DFT results

anti-rutile Ti2N / r²SCAN / r2SCAN resistivity of a square wire of width 8 nm at room temperature: 18.5 uOhm cm
monoclinic Rb2KLuF6 (space group P2_1/c) / r²SCAN / ΔHf: -3.56 eV per atom
rhombohedral Tl2Sb2TeSe3 (space group R3m) / HSE06 / calculated smallest direct gap: 0.44 eV
trigonal MoAgZn8 (space group P-3m1) / r²SCAN / atomic volume: 14.5 Å^3/atom
trigonal Ta2NbS3Cl3 (space group P3m1), temperature: 300 / Boltzmann equation in r2SCAN+rVV10 / average κL at room temperature (BTE, r2SCAN): 47.96 W m-1 K-1 / ratio of coherence conductivity κc to total lattice thermal conductivity κL at room temperature (BTE with the r2SCAN functional): 0.0 %
Cu3Au-type LiAu3 / linear response in r2SCAN / electron-phonon coupling constant λ (r2SCAN): 0.29
monoclinic TeI (space group C2/m) / r2SCAN+rVV10 / atomic volume: 40.2 Å^3/atom; vs lab value: volume = 37.97 Å³/atom (diffraction)
orthorhombic Ca2BiO2Br3 (space group Cmcm) / PBE+D3 (remark: or more) / largest principal value of the conduction-band effective mass tensor: 50 m_e / mh* along the heaviest direction: 50 m_e
cubic Fe3Pd (space group Fm-3m) / PBE / density ρ: 8.74 g cm⁻³ / E_hull (compound itself excluded from the hull): 118 meV per atom / cohesive energy: 4.53 eV per atom / Fermi-level density of states: 0.91 per eV per atom
rhombohedral LiBiS2 (space group R-3m) / G0W0 with spin-orbit coupling / calculated energy band gap: 1.47 eV
tetragonal Ba2CaO2I2 (space group I4/mmm) / r2SCAN+rVV10 / atomic volume: 26.8 Å^3/atom
rhombohedral Rb3Ag3P2 (space group R-3m), temperature: 300 / Boltzmann equation in PET-MAD, on a structure that the potential relaxed and DFT didn't / fractional contribution of the wave-like channel to κph at room temperature from the BTE using a machine-learning potential (MLP): 19 % / proportion of heat-carrying phonon scattering due to 4-phonon interactions at room temperature (Peierls-Boltzmann equation, machine-learning force field): 19 % / κ-weighted median phonon MFP (MLIP, BTE, 300 K): 9.3 nm
LiMn2FeO6 (space group R3) / PET-OMat, quasi-harmonic to first order, on a structure that the potential relaxed and DFT didn't / αc (300 K, MLIP): 14.4 ×10⁻⁶ K⁻¹
orthorhombic BaZnF4 (space group Cmc2_1) / r²SCAN / E_hull (compound itself excluded from the hull): 2 meV per atom
BaPbCl4 (space group I41/amd) / r²SCAN (remark: without LO-TO splitting) / ω_max(Γ): 199 cm-1
cubic GaSb / r²SCAN / static dielectric constant ε0: 16.8; vs lab value: static permittivity = 15.69 (cubic, 298 K)
trigonal Tl2UO4 (space group P-3m1) / r2SCAN+rVV10 / atomic volume: 17.5 Å^3/atom
monoclinic Y3Rh2B14 (space group P2/m) / PBEsol / PBEsol orientation-averaged coefficient of linear thermal expansion α at room temperature in the full quasiharmonic approximation: 7.0 ×10⁻⁶ K⁻¹ / fraction of the positive thermal expansion canceled by negative-Grüneisen modes at room temperature (PBEsol): 0.0 %
cubic RuHgZn2 (space group Fm-3m) / r²SCAN / magnetic moment per atom: 0.00 μB per atom
monoclinic Li3GaAl2O6 (space group C2/m) / r²SCAN / atomic volume: 8.3 Å^3/atom
tetragonal CaTeBrF (space group P4/nmm) / r2SCAN+rVV10 / transparency bandwidth above the lowest plasmon energy: 0.00 eV / width of the hyperbolic energy window: 1.00 eV / chroma: 8 / lightness L*: 60 / a*: -7 / b* color value (+ yellow, − blue): 3
cubic CaCl2 (space group Fd-3m) / LDA / ΔHf: -2.60 eV per atom; vs lab value: CaCl2 (Pnnm): formation enthalpy = -795.4 kJ/mol (298 K)
trigonal BaCu2SnS4 (space group P3_121) / r²SCAN / electron effective mass m*: 0.19 m_e
monoclinic InSeCl (space group Cm) / HSE06+D3 / atomic volume: 25.4 Å^3/atom